First-principles data

tetragonal HfSnO₄ (P4/mmm, No. 123), P = 12 GPa; r2SCAN; computed smallest direct gap: 1.710 eV
trigonal Ga₃AlN₄ (P3m1, No. 156), P = 10 GPa; PBEsol; computed smallest direct gap: 2.625 eV; vs expt.: Ga3AlN4 (alloy, P63mc): band gap = 3.95 eV (film, 106 nm, 300 K, spectroscopic ellipsometry)